Computed values

r2SCAN run on CuIn3 (space group Cmcm) finished: formation energy = -0.01 eV/atom
r2SCAN run on Mg2Si (space group P63/mmc) finished: formation energy = 0.00 eV/atom [experimental value: Mg2Si (Fm-3m): formation enthalpy -67 kJ/mol]